Within DFT-PBEsol, NbZrCN [P3m1] is found to have an elastic stiffness constant C33 of 575.7 GPa, an elastic stiffness constant C44 of 127.9 GPa, a ν_VRH of 0.261, a polycrystalline P-wave velocity of 8.089 km/s, an isotropic aggregate VS of 4.601 km/s and a Debye temperature from elastic constants of 676.8 K.

Bi substituting for Te (site 3 of 6) in Hg2ZnTe3 [P1] (1 in 12) was studied in DFT (r2SCAN), where its lattice constant a equals 4.470 Å, its unit-cell edge length b equals 7.928 Å, its c-axis length equals 12.04 Å, its mean distance between the dopant and its 4 nearest neighbours equals 2.753 Å and its volume change per atom equals 0.388 %.

Within TPSS, a chlorine dopant on a selenium site (ClSe) in Sn2S3Se [Imm2] (1 in every 4 substituted) (remark: doubtful: it includes the strain energy of another functional's geometry) is found to have a substitution energy E_sub of -0.4 eV.

Within PET-OMAD-S (machine-learned potential), orthorhombic SnTi3(001) surface (t_film = 4.7 Å) is found to have a γ_surf of 1.6 J m⁻².

Experimentally, InSe (layered, R3m) has an electron affinity of 4.45 eV (few layers). Within DFT (LDA), a two-dimensional crystal of rhombohedral indium(II) selenide (2-layer) is found to have an E_vac − E_CBM of 4.7 eV.

When Cu2MnSnS4 (I-42m) is measured, the saturation moment per atom is 0.5875 μB (in a saturating field, 1.4 K, vibrating-sample magnetometry). copper manganese tin sulfide [Fmm2] was studied in DFT-PBEsol, where its magnetization M equals 0.6 μB per atom.

Within DFT-PBE, a neutral hydrogen interstitial (H_i) in spinel cadmium aluminum oxide (supercell of 28 atoms) is found to have a largest host-atom relaxation distance of 0.432 Å.

A sheet of WSSe [P-3m1] (2 layers) was studied in DFT (LDA), where its valence band maximum below the vacuum level equals 4.7 eV.

Neutral antisite zirconium on the titanium sublattice (ZrTi) (site 2 of 2) in Ti2ZrHfO8 [Cmm2] (supercell of 24 atoms) was studied in DFT-PBE, where its mean outward displacement of first-shell atoms from the defect site equals 0.091 Å and its largest host-atom relaxation distance equals 0.130 Å.

Within DFT (LDA), a two-dimensional crystal of NbSSe [R3m] (3-layer) is found to have a mean density of states in a window of roughly ±0.2 eV centred on EF of 0.894 states/eV per atom.

Within DFT (r2SCAN), Al5Mo [P6322] is found to have a mean density of states in a window of roughly ±0.4 eV centred on EF of 0.184 states/eV per atom.

Experiment gives Si3N4 (amorphous) an electron affinity of 2 eV. β-trisilicon tetranitride(0001) surface (t_film = 7.3 Å) was studied in PBE+D3(BJ), where its E_vac − E_CBM equals 4.0 eV.

epsilon-SnCu3(100) surface [Pmmn] (t_film = 4.3 Å) was studied in DFT-PBE, where its WF equals 4.4 eV.

HgY(110) surface [Pm-3m] (t_film = 10.4 Å) was studied in optB88-vdW, where its WF equals 3.7 eV.

ZrHfS4 [P2/m] was studied in GLLB-SC (remark: doubtful), where its CBM effective mass equals 0.63 m₀.

SnPb4MgSe2S4 [Pm] was studied in HSE06@PBE, where its calculated energy band gap equals 0.5 eV.